Experimentally, Na2SO4 (thenardite, Fddd) has a highest zone-centre phonon of 1154 cm⁻¹ (Raman spectroscopy). At the r2SCAN meta-GGA level, sodium sulphate-III (remark: without LO-TO splitting) shows a highest Γ-point phonon frequency of 1202 cm-1.
According to r2SCAN+U, trigonal CsFe(SeO$_4$)$_2$ (P$\bar{3}$m1, #164) (remark: has imaginary modes; without LO-TO splitting) has a highest Γ-point phonon frequency of 979 cm-1.